Sc6Cu16Al7 (space group Fm-3m, No. 225) / r²SCAN / shear elastic modulus 72 GPa / E-modulus 180 GPa
HfZr3Fe6Al2 (space group R3m, No. 160) / r²SCAN / shear elastic modulus 83 GPa / E-modulus 206 GPa
Ba3FeW2O12 (space group C2/c, No. 15) / r²SCAN / shear elastic modulus 24 GPa / E-modulus 64 GPa
Ho3Ni6Ga2 (space group Im-3m, No. 229) / r²SCAN / shear elastic modulus 60 GPa / E-modulus 152 GPa
Cu2HfI6 (space group P-3, No. 147) / r2SCAN+rVV10 / shear elastic modulus 9 GPa / E-modulus 23 GPa
NaSr4SnSe4 (space group P-4) / r²SCAN / shear elastic modulus 23 GPa / E-modulus 58 GPa
La3GeTe2 (space group Fddd, No. 70) / r2SCAN+rVV10 / shear elastic modulus 33 GPa / E-modulus 85 GPa
NaTa2N3 (space group P6_3/mmc, No. 194) / r²SCAN / shear elastic modulus 107 GPa / E-modulus 263 GPa
nickel rhodite (space group Imma, No. 74) / r2SCAN+U / shear elastic modulus 51 GPa / E-modulus 142 GPa
CuFeMo2O8 (space group C2/c, No. 15) / r2SCAN+U / shear elastic modulus 28 GPa / E-modulus 71 GPa
Rb2Ti2O5 (space group P-43m) / r²SCAN / shear elastic modulus 10 GPa / E-modulus 26 GPa
Fe15Co12Cu2Ga3 (space group P4/mmm) / r²SCAN / shear elastic modulus 95 GPa / E-modulus 245 GPa
ScZr3C4 (space group Pm-3m, No. 221) / r²SCAN / shear elastic modulus 146 GPa / E-modulus 358 GPa
Ba4Ir6O19 (space group I23, No. 197) / r2SCAN+rVV10 / shear elastic modulus 50 GPa / E-modulus 132 GPa
VP2O7 (space group P2_1, No. 4) / r2SCAN+U / shear elastic modulus 42 GPa / E-modulus 105 GPa
Pt4Te7 (space group P3m1, No. 156) / r2SCAN+rVV10 / shear elastic modulus 22 GPa / E-modulus 57 GPa
bowieite (rhodium(III) sulfide) / r2SCAN+rVV10 / shear elastic modulus 89 GPa / E-modulus 226 GPa
Ba2Nb2TeO10 (space group Pbca) / r²SCAN / shear elastic modulus 45 GPa / E-modulus 115 GPa
CaY2HfSe6 (space group C2/m) / r2SCAN+rVV10 / shear elastic modulus 21 GPa / E-modulus 54 GPa
NaSr2YCu2Zn2 (space group P-6m2) / r2SCAN+rVV10 / shear elastic modulus 11 GPa / E-modulus 28 GPa
B11 TiAu (space group P4/nmm, No. 129) / r²SCAN / shear elastic modulus 68 GPa / E-modulus 179 GPa
rubidium trimolybdate (space group Pnma, No. 62) / r2SCAN+U+rVV10 / shear elastic modulus 25 GPa / E-modulus 60 GPa
NdErNi (space group Cmcm, No. 63) / r²SCAN / shear elastic modulus 21 GPa / E-modulus 55 GPa
PbF2 (space group Fm-3m) / r²SCAN / shear elastic modulus 25 GPa / E-modulus 67 GPa [measured: shear modulus 22.43 GPa (fluorite, single crystal, 298 K, Hill average of single-crystal constants, resonance), Young's modulus 60.6 GPa (β)]
Ba7MgIr8F48 (space group P-1) / r²SCAN / shear elastic modulus 22 GPa / E-modulus 54 GPa
Co2NiGe3 (space group C2/m, No. 12) / r²SCAN / shear elastic modulus 93 GPa / E-modulus 234 GPa
cuprous oxide (space group Pn-3m, No. 224) / r2SCAN+U+rVV10 / shear elastic modulus 4 GPa / E-modulus 11 GPa [measured: shear modulus 10.35 GPa (cuprite), Young's modulus 30.1 GPa]
Be4N2S (space group Fd-3m, No. 227) / r2SCAN+rVV10 / shear elastic modulus 148 GPa / E-modulus 348 GPa
Ni3Mo4O15 (space group P-1, No. 2) / r2SCAN+U+rVV10 / shear elastic modulus 54 GPa / E-modulus 141 GPa
iron vanadate-II / r2SCAN+U / shear elastic modulus 57 GPa / E-modulus 143 GPa
gallium selenate (space group R-3, No. 148) / r2SCAN+rVV10 / shear elastic modulus 34 GPa / E-modulus 86 GPa
boron oxide (space group I-43d, No. 220) / r²SCAN / shear elastic modulus 5 GPa / E-modulus 12 GPa [measured: B2O3 (amorphous): shear modulus 6.8 GPa (glass, listed for glass transition range), Young's modulus 17.5 GPa]